We ran GW (G0W0@PBE) on hexagonal Li3N [P6/mmm, #191] ((0001) biaxial strain, ε_∥ = +2.4%, ε_⊥ = 0) and found that its calculated E_g is 1.66 eV. In the lab, unstrained Li3N (P6/mmm) shows a band gap of 2.2 eV (300 K).

We ran GGA-PBEsol on rhombohedral K3Ag3SbAs [R3m, #160] (pressure: 3 GPa) and found that its calculated E_g is 0.84 eV.

We ran r2SCAN-L on rhombohedral Ba3RuS6 [R-3c, #167] and found that its calculated E_g is 0.00 eV.

We ran HSE on tetragonal Ti2MnRh2AuGa2 [P-4m2, #115] and found that its calculated E_g is 0.00 eV.

We ran HSE on orthorhombic PbCdSn2Se4 [Cmmm, #65] and found that its calculated E_g is 0.00 eV.

We ran B3PW91 on triclinic C12H12N2Se2 [P-1, #2] (pressure: 3 GPa) and found that its calculated E_g is 3.25 eV.

When monoclinic Ni3CoSn3 [Cm, #8] is calculated with r²SCAN, the calculated E_g is 0.00 eV.

When a sheet of Au3Ga3Se4Te2 (on the lattice of In3Ga3Se4Te2) is calculated with DFT-LDA, the calculated E_g is 0.00 eV.

We ran r2SCAN-L on tetragonal LaCoGe3 [I4mm, #107] and found that its calculated E_g is 0.00 eV. In the lab, LaCoGe3 (I4mm) shows a band gap of 0 eV (a metal, no gap).

When monoclinic ZrTi3O8 [Cm, #8] is calculated with r²SCAN, the calculated E_g is 3.31 eV.

We ran GGA-PBEsol on monoclinic In2Ga2GeO8 [C2/m, #12] (-1% (001) biaxial strain) and found that its calculated E_g is 1.62 eV.

We ran GW (G0W0@r2SCAN) on Hg2TeS [P1] (+1.2% uniaxial strain along [100]) and found that its calculated E_g is 1.35 eV.

When Zn2ScPN4 [I-4] is calculated with GGA-PBEsol, the calculated E_g is 2.17 eV.

We ran HSE on rhombohedral Mo6Al7 [R-3m, #166] and found that its calculated E_g is 0.00 eV.

We ran HSE on tetragonal CaTiPb2O6 [P4mm, #99] and found that its calculated E_g is 1.65 eV.

When orthorhombic VPd2 [Immm, #71] (+2% (010) biaxial strain) is calculated with rev-vdW-DF2, the calculated E_g is 0.00 eV.

When orthorhombic PbV2O6 [Pmma, #51] is calculated with M08-SO, the calculated E_g is 3.88 eV. In experiments on PbV2O6 (Pnma), the band gap is 2.6 eV.

When tetragonal Hg4SSe2Te [P-4m2, #115] (same cell size and shape as Cd4SSe2Te) is calculated with DFT-LDA, the calculated E_g is 0.00 eV.

When hexagonal Hf6HgBi2 [P-62m, #189] (same cell size and shape as Hf6ZnBi2) is calculated with HSEsol, the calculated E_g is 0.00 eV.

We ran GGA-PBEsol on trigonal CaLaPd2As2 [P-3m1, #164] ((0001) biaxial strain, ε_∥ = -2.25%, ε_⊥ = 0) and found that its calculated E_g is 0.00 eV.

We ran mBEEF on SrCaIr3Rh [R-3m] (R-3m order with 75% unlike pairs) and found that its calculated E_g is 0.00 eV.

When orthorhombic MgHgZn3Te5 [Imm2, #44] is calculated with HSE, the calculated E_g is 1.66 eV.

When SrN6 [P21/m] (+1% uniaxial strain along [100]) is calculated with revM11, the calculated E_g is 10.34 eV.

We ran rSCAN on Hf2TlC [P63/mmc] and found that its calculated E_g is 0.00 eV.